Calculated properties

RbScTe2 [P63/mmc, no. 194]
functional: DFT (r2SCAN)
lattice constant a: 4.327 Å
cell length c: 16.92 Å
density: 4.669 g/cc
mean NN distance: 3.133 Å

Ag2HgGeS4 [I-42m, no. 121], -3% biaxial strain in the (001) plane
functional: optB86b-vdW
computed band-gap energy: 0.31 eV

RhNi2Mg3 [P4/mmm, no. 123]
functional: hybrid DFT (HSE06)
ΔHf: -0.34 eV per atom

SiS2 [P3221, no. 154], at 4.5 GPa
functional: r2SCAN+D3(BJ)-ATM
remark: without LO-TO splitting
ω_max(Γ): 572 1/cm
observed: SiS2 (bulk chain structure of edge-sharing tetrahedra, Ibam) at ambient pressure: highest zone-centre phonon 630 cm⁻¹ (Raman)

EuAgSeF [P4/nmm]
functional: BEEF-vdW
density of states within about 0.2 eV of the Fermi energy: 2.895 states/eV per atom
spin polarization near EF: 99.17 %
largest atomic spin magnetic moment: 6.646 μB

Mn3B4 [Immm, no. 71]
functional: MACE-MPA-0 (machine-learned potential)
volume per atom: 7.5 A^3/atom
observed: volume 8.24 Å³/atom (diffraction)

CdSnO3 [R3c]
functional: DFT-PBEsol
remark: doubtful
mean high-frequency relative permittivity: 5.306
average κL at 300 K: 7.101 W m-1 K-1
in-plane (⊥ c) lattice thermal conductivity at 300 K: 7.247 W m-1 K-1
c-axis κ_lat at 300 K: 6.809 W m-1 K-1
κl,avg (300 K, no isotope scattering): 7.166 W m-1 K-1
mean long-wavelength refractive index: 2.303

In3Ga3SSe5 [Cm, no. 8], +0.5% biaxial strain in the (001) plane
functional: SevenNet-0+D3(BJ) (machine-learned potential)
wavenumber of the lowest-lying optical phonon at the Brillouin zone centre (negative if imaginary): 34.49 1/cm